AlIn5Sb6 (#6); DFT-LDA; lattice constant a 7.819 Å; lattice constant b 4.550 Å; lattice constant c 11.09 Å; density 5.604 g/cm³; mean distance to the nearest neighbour 2.749 Å; β of the conventional cell 90.10 °
CNNbTa (#8); r2SCAN meta-GGA; density of states within about 0.2 eV of the Fermi level 0.512 states/eV per atom; mean Fermi velocity 3.453 10⁵ m/s
Au4Mn (#87), (110)-oriented surface, 13.7 Å thick; GGA-PBEsol; mean distance to the nearest neighbour 2.764 Å; distance between the film's outermost nuclei 12.43 Å; shortest distance between two atoms 2.691 Å
Fe3Pd (#65); PET-OMat-S (machine-learned potential); volume 12.8 Å³ per atom [expt.: Fe3Pd (Pm-3m): volume 13.91 Å³/atom (diffraction)]
SnSiO4 (I41md); TPSS; hole mass (harmonic mean over directions) 1.377 m_e
ClH3K2Na2 (#139); GGA-PBEsol; volume 21.6 Å³ per atom
3R-MoS2; r2SCAN+D3(BJ); calculated band gap 1.01 eV
STeW (#160), nanosheet, 2-layer slab; DFT-LDA (remark: doubtful); ionization potential 3.22 eV
CrN (P-6m2); SevenNet-0 (machine-learned potential); volume 8.1 Å³ per atom [expt.: CrN (Fm-3m): volume 8.92 Å³/atom (diffraction)]
GeSi (#8), substitutional Bi impurity at the Ge site (site 3 of 6), 1-in-18 replacement; optB86b-vdW; calculated gap between filled and empty levels 0.000 eV
Ge3IrLa (#107), substitutional Sb impurity at the Ge site (5-fold site), 1-in-15 replacement; r2SCAN meta-GGA; lattice constant a 4.484 Å; lattice constant c 10.13 Å; mean distance from the doped site to its nearest neighbour 2.552 Å; change in volume per atom 1.932 %
AsIn2P (#115); MACE-MPA-0 (machine-learned potential); highest zone-centre vibration of the computed cell 299.9 cm⁻¹; energy of mixing from InAs and InP in the F-43m structure 0.136 meV/atom
GeP3 (#166), (10-11)-oriented surface, 15.4 Å thick; GGA-PBE (remark: doubtful: it includes the strain energy of another functional's geometry); surface energy 0.46 J/m²
AsGa, (110)-oriented surface, 10.2 Å thick; GGA-PBE; electron affinity 4.08 eV [expt.: electron affinity 4.07 eV (single crystal, (110) face, photoelectric threshold minus gap)]
AlGa3Sb4 (#8); GGA-PBE; mean distance from Ga to its 4 nearest neighbours 2.692 Å
AlAuGa (#119), +4.5% biaxial strain in the (001) plane; GGA-PBE; density of states within about 0.4 eV of the Fermi level 0.315 states/eV per atom
AlLiS2 (#160), substitutional Pb impurity at the Al site, 1-in-7 replacement; PW91; net spin moment of the cell 0.996 μB; largest spin moment on one atom 0.213 μB
CaF6Sr2 (#164), neutral antisite Sr on the Ca sublattice, 36-atom supercell, referenced to the pure elements; PET-OMat-S+D3(BJ) (machine-learned potential); formation energy -0.04 eV
CdZn2O3 (P63mc), neutral Zn vacancy (site 1 of 2), 48-atom cell, from the pure elements; PBE+rVV10L (remark: doubtful: it includes the strain energy of another functional's geometry); formation energy 5.28 eV
In2Bi (P63/mmc); GGA-PBE; density of states within about 0.2 eV of the Fermi level 0.396 states/eV per atom
CaGe2Pd2 (#139), (100)-oriented surface, 8.5 Å thick; GGA-PBEsol; density of states within about 0.2 eV of the Fermi level 0.539 states/eV per atom
Mo4SSe7 (#160), nanosheet, 1-layer slab; DFT-LDA (remark: doubtful: it includes the strain energy of another functional's geometry); formation energy -0.69 eV per atom
Si2GeC (P-4m2); DFT-LDA (remark: doubtful: the cell and its end members may not have kept one structure); energy of mixing from SiGe and SiC in the F-43m structure 417.5 meV/atom
Sr2N (R-3m), (11-20) surface, 5.7 Å film; PET-OMat-S (machine-learned potential); surface energy 0.50 J/m²
CGe2Si3 (#119), neutral C vacancy defect, 30 atoms/cell; GGA-PBEsol; mean outward shift of the defect site's first shell of neighbours -0.030 Å; largest shift of a host atom 0.229 Å
WMoAl10 (P312), Cd substituting for Al (site 5 of 5), 1 in 40; GGA-PBE; lattice constant a 4.931 Å; lattice constant c 8.896 Å; mean distance from the doped site to its 12 nearest neighbours 2.843 Å; change in volume per atom 0.879 %
AuGaO3 (#9), (010)-oriented surface, 6.3 Å thick; PBE+D3(BJ) (remark: doubtful: it includes the strain energy of another functional's geometry); surface energy 0.78 J/m²
InO6Sc3 (#146); GGA-PBE; volume 12.2 Å³ per atom
AlIn2P3 (#9), (010)-oriented surface, 7.0 Å thick; HSE06@PBE; calculated smallest direct gap 2.248 eV
AlO4V (#119), (100)-oriented surface, 3.7 Å thick; PBEsol+U; electron affinity 4.82 eV
Al2NP (#166), neutral antisite Al on the P sublattice, 28-atom supercell, referenced to the pure elements; MACE-MPA-0 (machine-learned potential); formation energy 1.31 eV
B1 MgSe, (001)-oriented surface, 8.2 Å thick; revPBE; ionization potential 5.31 eV